Simulation summary

CrIr2 in #139 by rSCAN => cell volume per atom 13.3 A^3/atom
RhBiSe in #198, at a pressure of 6 GPa by HSE06 => cell volume per atom 19.8 A^3/atom
CsSn2Br5 in I4/mcm, +1.5% uniaxial strain along [110] by GGA-PBEsol => cell volume per atom 33.3 A^3/atom; vs measured: unstrained CsSn2Br5 (I4/mcm): volume = 34.36 Å³/atom (diffraction)
C2H6O2S in #63 by r2SCAN+D3(BJ) (remark: doubtful: two programs disagree under rVV10) => cell volume per atom 9.0 A^3/atom; vs measured: volume = 9.22 Å³/atom (4 K, diffraction)
InAl3P4 in #38 by OFR2 => cell volume per atom 21.5 A^3/atom
Ag3AsO4 in P-43n, -3% biaxial strain in the (001) plane by r²SCAN => cell volume per atom 14.2 A^3/atom; vs measured: unstrained Ag3AsO4 (P-43n): volume = 14.31 Å³/atom (diffraction)
Rb2Ag2TiSe4 in #21 by GGA-PBEsol => cell volume per atom 27.8 A^3/atom
Ir3Cd7 in #229, (111) biaxial strain, ε = -1.5% by CHGNet 0.3.0 (machine-learned potential) => cell volume per atom 20.7 A^3/atom
BiBr3 in P21/c by vdW-DF2 => cell volume per atom 36.8 A^3/atom; vs measured: BiBr3 (C2/m): volume = 36.37 Å³/atom (diffraction)
Sr2PdO3 in #71 by MACE-MPA-0 (machine-learned potential) => cell volume per atom 15.6 A^3/atom; vs measured: volume = 15.05 Å³/atom (diffraction)
Ca2MnBr6 in R-3 by r2SCAN+rVV10 => cell volume per atom 30.3 A^3/atom
Pd2CoSn4 in #12, (001) biaxial strain, ε = +1.5% by r²SCAN => cell volume per atom 20.3 A^3/atom
Ba2IrPtSe6 in #225 by GGA-PBEsol => cell volume per atom 24.9 A^3/atom
HfTa2Ge2 in #127, +1% strain applied along the [110] axis by GGA-PBEsol => cell volume per atom 16.9 A^3/atom
UAl3 in Pm-3m by LDA (remark: not the ground state) => cell volume per atom 18.4 A^3/atom; vs measured: volume = 19.23 Å³/atom (diffraction)
Pb4CdS3Se2 in #160, (11-20) biaxial strain, ε = +1.5% by GGA-PBEsol => cell volume per atom 25.8 A^3/atom
B7N3P3As in #44, +0.8% strain applied along the [001] axis by r²SCAN => cell volume per atom 9.3 A^3/atom
AlB2-type TaB2 by optB88-vdW => cell volume per atom 9.3 A^3/atom; vs measured: volume = 8.98 Å³/atom (diffraction)
Sc7BiO4Te8 in #107 by SevenNet-l3i5 (machine-learned potential) => cell volume per atom 24.3 A^3/atom
CdTiGa2 in P4/mmm by r²SCAN => cell volume per atom 16.7 A^3/atom
CeAs5 in #11, at a pressure of 4.5 GPa by GGA-PBEsol => cell volume per atom 20.2 A^3/atom
Rb4Mg2SnSi in #38 by r²SCAN => cell volume per atom 40.8 A^3/atom
HfSnPt2S8 in #12, C2/m atomic arrangement with 33% mixed pairs by r²SCAN => cell volume per atom 21.9 A^3/atom
GaAl3P4 in #38 by PET-OMat-S (machine-learned potential) => cell volume per atom 20.9 A^3/atom
GaBN2 in #187, at a pressure of 1 GPa by HSE06+D3 => cell volume per atom 12.7 A^3/atom
In4NSb3 in Pmm2 by r²SCAN => cell volume per atom 29.1 A^3/atom
Bi2Te3 in R-3c by GGA-PBEsol => cell volume per atom 37.3 A^3/atom; vs measured: Bi2Te3 (R-3m): volume = 33.95 Å³/atom (diffraction)
Co6PdGe4 in #156 by HSE12 (remark: doubtful) => cell volume per atom 13.9 A^3/atom
CoV in #221 by MS1 => cell volume per atom 12.1 A^3/atom
WPtNi2Ge2 in P4mm by PET-OMat-S (machine-learned potential) => cell volume per atom 14.0 A^3/atom
Ti4CoCu8Al3 in P4/mmm, at 8 GPa by GGA-PBEsol => cell volume per atom 12.5 A^3/atom
CsRbSnF6 in #149 by GGA-PBEsol => cell volume per atom 23.3 A^3/atom